PET-OMat-S (machine-learned potential) predicts that monoclinic NbCrTe5 (P2_1/m) has a volume per atom of 28.2 A^3/atom.

DFT-PBEsol predicts that Rb incorporated on the K sublattice in potassium ferrite (I$\bar{4}$2d, tetragonal) (1 in 8) has a total magnetization of the cell of 0.000 μB and a maximum local spin moment of 3.235 μB.

SOGGA gives monoclinic Ba2Bi2S5 (C2/m) an electron effective mass m* of 0.35 m_0.

PET-OMat-S (machine-learned potential) predicts that tetragonal Mo3Cr (P4/mmm) has a ΔH_f of 0.06 eV/atom.

DFT-r2SCAN gives monoclinic Ti4CoNiAl5 (Pm) a ΔH_f of -0.43 eV/atom.

DFT-r2SCAN predicts that a neutral Se vacancy (site 7 of 8) in Nb2WMoSe8 (P3m1) (36-atom cell) has a DOS within ~0.4 eV of E_F of 0.357 states/eV per atom.

r²SCAN+SOC gives a neutral Cu monovacancy (VCu) in tetragonal Ba2MgCu2 (P4/mbm) (40-site supercell) (remark: doubtful: the cells may differ in a second way, such as a distortion that only some of them made, so their differences needn't come from the stated change) a DOS within ~0.4 eV of E_F of 0.723 states/eV per atom.

DFT-PBEsol gives hexagonal YPt2Ge(11-20) (P6_3/mmc) (10.8 Å thick) a surface energy of 1.45 J m⁻².

HSEsol predicts that a (110) slab of cotunnite (lead dichloride) (Pnma) (5.4 Å thick) has an electron affinity of 2.89 eV.

DFT-HSE06 gives a neutral Sn-on-Tl antisite (SnTl) in monoclinic Tl2Sn2S3 (C2/c) (28-site supercell) a calculated maximum gap around the Fermi energy of 1.098 eV and a calculated occupied-unoccupied gap of 0.000 eV.

DFT-r2SCAN gives rhombohedral discandium carbide (R-3m) an a of 3.335 angstrom, a unit cell dimension c of 16.55 angstrom, a mass density of 3.184 g/cm3, a mean nearest-neighbour distance of 2.285 angstrom and a closest atom–atom distance of 2.285 angstrom. In the lab, it shows a = 3.337, c = 16.346 Å (295 K, powder X-ray diffraction).

r²SCAN+rVV10+SOC gives the (110) surface of CdZnS2 (Pmn21) (3.4 Å film) (remark: doubtful: it includes the strain energy of another functional's geometry) a surface energy of 0.44 J m⁻².

DFT-PBEsol predicts that Mg2FeGa3 (P63/mmc) (remark: without LO-TO splitting) has a highest optical phonon frequency at Γ of 305 1/cm.

DFT (LDA) gives rhombohedral Mn3Co3Si2(11-20) (R3m) (5.9 Å thick) a DOS within ~0.2 eV of E_F of 0.813 states/eV per atom, a spin polarization P close to the Fermi level of -13.45 % and a maximum local spin moment of 3.954 μB.

DFT-r2SCAN predicts that orthorhombic copper germanium telluride (Imm2) has a volume per atom of 26.8 A^3/atom.

DFT-PBEsol gives tetragonal TaRuO4(110) (I4_1md) (9.6 Å thick) (remark: doubtful) a surface energy of 1.51 J m⁻².